DFT results

At the r2SCAN level, Cu$_{2}$Cd$_{2}$Ca$_{3}$As$_{4}$ (space group P$\bar{3}$m1) (under biaxial strain of -1.5% in the (11$\bar{2}$0) plane) shows a strain normal to the (11-20) plane of 0.832 %. At the HSE06 level, Ir$_{3}$Mg$_{2}$Sb (space group P$\bar{3}$m1) shows a volume of 15.2 Å³/atom. At the PET-OMat-S (machine-learned potential) level, PbGa$_{2}$Ni$_{2}$ (space group P$\bar{3}$m1) (remark: without LO-TO splitting) shows a highest zone-center phonon of 254 cm-1. At the vdW-DF level, Al$_{2}$Os$_{2}$LaB (space group P4/mmm) shows a formation energy of -0.58 eV/atom. According to HSE06, Cr$_{3}$Rb$_{3}$Se$_{2}$S$_{4}$ (space group P1) has a density of 4.257 g/cm³, a mean distance to the nearest neighbour of 2.667 Å, a lattice constant a of 6.452 Å, a lattice constant b of 6.455 Å, a lattice constant c of 7.855 Å and a mean distance from Se to its 3 nearest neighbours of 2.570 Å. At the PBEsol+U level, GdTeF (space group P4/nmm) shows a largest spin moment on one atom of 6.879 μB. At the LDA level, BiBa$_{2}$SbO$_{6}$ (space group R$\bar{3}$) (under 2 GPa pressure) shows a volume of 14.9 Å³/atom. Measurements on BiBa2SbO6 (R-3) at ambient pressure find a volume of 15.66 Å³/atom (diffraction). According to r2SCAN+D3(BJ)-ATM+SOC, BiSbSe$_{3}$ (space group P2/m) has a volume of 28.2 Å³/atom.